DFT results

cesium gold germanide (Cs3AuGe4) (Pmmn) by r2SCAN+rVV10 -> shear elastic modulus 10 GPa, E 26 GPa
NbHS2 (P63/mmc) by r2SCAN+rVV10 -> magnetic moment per atom 0.00 μB/atom
Ba2Pt9Ag2Hg6 intermetallic (R-3m), no spin by r2SCAN meta-GGA -> shear elastic modulus 39 GPa, E 105 GPa
nickel oxide (Ni7O8) (Fm-3m) by HSE06 hybrid DFT -> cell volume per atom 9.5 A^3/atom
Zn2O(SeO4) (C2/c), no spin by r2SCAN meta-GGA -> cell volume per atom 12.2 A^3/atom
strontium manganese hydride (SrMnH3) (P4/mmm) by r2SCAN meta-GGA -> largest atomic magnetic moment 3.12 μB, saturation magnetization 0.00 T, abs((N_↑ − N_↓)/(N_↑ + N_↓)) at EF 0.0 %, energy by which FM order is favored over the best competing order -11 meV per magnetic atom
CuFeF6 (R-3), transition: Curie by PBE+U linear response -> Curie-Weiss temperature from linear response -417 K, width of the magnon spectrum calculated by linear response 250 meV, magnon stiffness (linear response) 671 meV Å²
lithium scandium zirconium oxide (LiScZrO4) (Pmc2_1) by r2SCAN meta-GGA -> cell volume per atom 11.9 A^3/atom
aluminum vanadium oxide (Al3VO6) (R32) by r2SCAN+U -> enthalpy of formation -3.15 eV per atom
indium chromium selenide (InCrSe3) (R3m) by r2SCAN+rVV10 (remark: the magnetic order is undecided) -> largest atomic magnetic moment 3.01 μB, saturation magnetization 0.29 T, energy by which FM order is favored over the best competing order 0.0 meV per magnetic atom
elpasolite-type K2LiFeF6 by r2SCAN+U -> enthalpy of formation -3.00 eV per atom
AgCu(CN)2 (R-3m) by r2SCAN+rVV10 -> cell volume per atom 16.1 A^3/atom
MnFeNi6 intermetallic (P4/mmm) by r2SCAN meta-GGA -> magnetic moment per atom 1.35 μB/atom
Fe2O(AsO4) (C2/c) by r2SCAN+U -> calculated direct band gap 1.03 eV
(S4)(PF6)2 (C2/m) by r2SCAN+D4 -> density 2.63 g/cm3, E_hull (compound itself excluded from the hull) 7 meV/atom
CsTaF6 (R-3) by r2SCAN meta-GGA -> density 4.90 g/cm3, cohesive energy Ec 5.28 eV per atom
RbBe2(BO3)F2 (R32) by HSE06 hybrid DFT -> calculated band gap Eg 7.73 eV [measured: optical gap 7.75 eV (UV absorption edge)]
MgTiNi4 intermetallic (F-43m) by r2SCAN meta-GGA -> magnetic moment per atom 0.00 μB/atom
Ta4WSiB2 (I4/mcm) by DFT (PBE) -> density 14.38 g/cm3, E_hull (compound itself excluded from the hull) -48 meV/atom, cohesive energy Ec 7.94 eV per atom, total density of states (TDOS) at EF 0.22 per eV per atom
calcium iron vanadium oxide (CaFeVO5) (Pbam) by r2SCAN meta-GGA -> density 4.10 g/cm3, E_hull (compound itself excluded from the hull) 57 meV/atom, cohesive energy Ec 5.75 eV per atom
WF3 (Fd-3m) by r2SCAN+U -> magnetic moment per atom 0.00 μB/atom
ThAsN (P4/nmm) by r2SCAN meta-GGA -> density 9.80 g/cm3, cohesive energy Ec 5.94 eV per atom, total density of states (TDOS) at EF 0.11 per eV per atom
Cs4NiO2Br3 (P-1) by r2SCAN meta-GGA -> enthalpy of formation -1.69 eV per atom
Fe6NiRh intermetallic (P4/mmm) by r2SCAN meta-GGA -> largest atomic magnetic moment 3.07 μB, saturation magnetization 2.27 T, abs((N_↑ − N_↓)/(N_↑ + N_↓)) at EF 46 %, energy by which FM order is favored over the best competing order 145 meV per magnetic atom